PBEsol predicts that bismuth substituting for indium in rock-salt InN (Fm-3m) (1 out of 16) has a mean density of states in a window of roughly ±0.4 eV centred on E<sub>F</sub> of 0.045 states/eV per atom.

HSEsol gives neutral interstitial silicon in Sc<sub>3</sub>Si<sub>5</sub> (P31m) (24-atom simulation cell) (remark: doubtful: the average over energy may be far from the value at the Fermi level itself, and can even change the other way) a mean density of states in a window of roughly ±0.4 eV centred on E<sub>F</sub> of 0.338 states/eV per atom.

HSE12 gives the (11-20) surface of LaCuS2 (P3m1) (6.1 Å film) (remark: doubtful: it includes the strain energy of another functional's geometry) a surface energy σ of 0.6 J/m^2.

HISS predicts that the (11-20) surface of AlHf<sub>4</sub>C<sub>2</sub>Se (P-6m2) (6.6 Å slab) has a calculated band gap of 0.0 eV.

r2SCAN predicts that the (001) surface of Ag<sub>4</sub>TeO<sub>5</sub> (I4/m) (7.8 Å slab) has a calculated direct gap E<sub>g</sub>,dir of 0.697 eV.

r2SCAN gives inverse Heusler CoMn<sub>2</sub>Si (remark: doubtful) a volume of 11 Å³/atom.

N12 predicts that the (10-10) surface of La2CrAl3 (P63/mmc) (14.8 Å film) has a calculated band gap of 0.0 eV.

SevenNet-l3i5 (machine-learned potential) gives Pt2Ni5 (C2/m) a heat of formation of 0.0 eV atom⁻¹.

HSE06 predicts that Cl substituting for Te in BeTe (F-43m) (1 in 27) has a calculated widest gap in the density of states around E<sub>F</sub> of 2.526 eV and a calculated HOMO-LUMO energy gap ΔE<sub>HL</sub> of 0.000 eV. Measurements on undoped BeTe (zincblende, F-43m) find a band gap of 2.7 eV.

PBEsol predicts that silver substituting for zinc in GaZnAuTi (Pmmm) (1 out of 8) has a mean density of states in a window of roughly ±0.4 eV centred on E<sub>F</sub> of 0.626 states/eV per atom.

EV93 gives MnBaP<sub>2</sub>Se<sub>8</sub> (P-3) a magnetization M of 0.2 μB/atom.

MACE-MPA-0 (machine-learned potential) gives Al<sub>5</sub>Rh<sub>6</sub>Mn (Cmmm) a bulk modulus K of 201 GPa.

PBEsol predicts that a neutral N vacancy (next to 6 Hf) in Hf6TiN7 (R-3) (28-atom cell) has a mean density of states in a window of roughly ±0.4 eV centred on E<sub>F</sub> of 0.347 states/eV per atom.

PBEsol+D3(BJ) gives a neutral missing silver atom in AgCaF<sub>4</sub> (C2/c) (24-atom simulation cell) a total magnetic moment per cell of 1 μ_B and a maximum local spin moment of 0.198 μ_B.

WC gives AlRbPH (P6<sub>3</sub>mc) (remark: doubtful: it includes the strain energy of another functional's geometry) a heat of formation of -0.5 eV atom⁻¹.

r2SCAN predicts that ZnBaO<sub>2</sub> (Cmcm) has a lattice parameter along the a axis of 3.478 Å, a lattice parameter b of 11.98 Å and a lattice parameter c of 5.946 Å.

r2SCAN+SOC gives PdTiGe (P-62m) (remark: doubtful: the average over energy may be far from the value at the Fermi level itself, and can even change the other way) a mean density of states in a window of roughly ±0.4 eV centred on E<sub>F</sub> of 0.579 states/eV per atom.

HSEsol gives cadmium substituting for chromium in CrScNa<sub>2</sub>Se<sub>4</sub> (P2/m) (1 out of 4) (remark: doubtful: the moment doesn't fit the electron count, so bands are partly filled on this k-mesh) a calculated widest gap in the density of states around E<sub>F</sub> of 1.393 eV, a calculated HOMO-LUMO energy gap ΔE<sub>HL</sub> of 0.000 eV, a total magnetic moment per cell of 8.999 μ_B and a maximum local spin moment of 3.188 μ_B.

HSE06 gives a neutral missing indium atom (site 4 of 4) in Al<sub>4</sub>In<sub>4</sub>PAs<sub>7</sub> (R3m) (vs. pure elements, 48 atoms/cell) (remark: doubtful: it includes the strain energy of another functional's geometry) a formation energy E<sub>f</sub> of 3.9 eV.

HISS predicts that the (10-10) surface of SnZr<sub>2</sub> (P6<sub>3</sub>/mmc) (8.7 Å slab) has a mean density of states in a window of roughly ±0.2 eV centred on E<sub>F</sub> of 0.540 states/eV per atom.

HSE06 gives Br substituting for S in Ag2HgSiS2Se2 (C2) (1 in 8) a calculated widest gap in the density of states around E<sub>F</sub> of 0.938 eV and a calculated HOMO-LUMO energy gap ΔE<sub>HL</sub> of 0.000 eV.

MS1 gives the (001) surface of Rb (I4/mmm) (21.3 Å slab) a WF of 2.0 eV. In the lab, Rb (Im-3m) shows a work function of 2.21 eV (polycrystal).

r2SCAN+SOC predicts that a neutral missing gold atom in Au<sub>2</sub>BaO<sub>2</sub> (I4<sub>1</sub>/amd) (vs. pure elements, 30 atoms/cell) has a formation energy E<sub>f</sub> of 0.6 eV.

HSE06+D3 gives a sheet of SnGa<sub>2</sub>I<sub>6</sub> (R3) (4 ML) a valence band maximum below the vacuum level of 6.2 eV.

HSE06 predicts that the neutral vacancy in face-centered cubic Zr (27-atom simulation cell) has a mean density of states in a window of roughly ±0.4 eV centred on E<sub>F</sub> of 1.125 states/eV per atom.

PBEsol gives Al<sub>3</sub>Pd<sub>2</sub>PtZr<sub>3</sub> (P-62m) (remark: without LO-TO splitting) a maximum zone-center phonon frequency (no LO-TO splitting) of 333 cm⁻¹.

PBEsol gives PuRbCsO<sub>2</sub>Br<sub>4</sub> (Cm) a magnetization M of 0.2 μB/atom.

HISS gives the (11-20) surface of Cu<sub>2</sub>AgNi (R3m) (7.9 Å slab) a magnetization M of 0.2 μB/atom.

SG4 gives a neutral Sn-on-Si antisite (site 2 of 4) in SnSiGe2 (Cm) (32-atom cell, from the pure elements) (remark: doubtful: it includes the strain energy of another functional's geometry) a formation energy E<sub>f</sub> of 0.0 eV.

HSE12s predicts that the (11-20) surface of SrGaSi (P-6m2) (22.9 Å film) has a mean density of states in a window of roughly ±0.2 eV centred on E<sub>F</sub> of 0.285 states/eV per atom.

r2SCAN predicts that InBaGe (P3m1) has a lattice parameter along the a axis of 4.587 Å and a lattice parameter c of 5.226 Å.

AM05 gives HP2-SiS<sub>2</sub> (remark: doubtful: it includes the strain energy of another functional's geometry) a heat of formation of -0.6 eV atom⁻¹. As measured, SiS2 (Ibam) has a formation enthalpy of -0.8658 eV/atom (298 K).